FeSi [Pm-3m, no. 221], uniaxial [001] strain of -0.5% by LDA -> theoretical band gap 0.00 eV; vs expt.: unstrained FeSi (P213): band gap = 0.06 eV (electrical transport)
MgAl2SnO6 [P-3m1, no. 164], at 6 gigapascals by r2SCANh -> theoretical band gap 1.58 eV
Ba2TaSnO6 [P4/mmm, no. 123] by r2SCAN+rVV10 -> theoretical band gap 0.00 eV
MgAg2SnS4 [I222] by MGGAC -> theoretical band gap 1.78 eV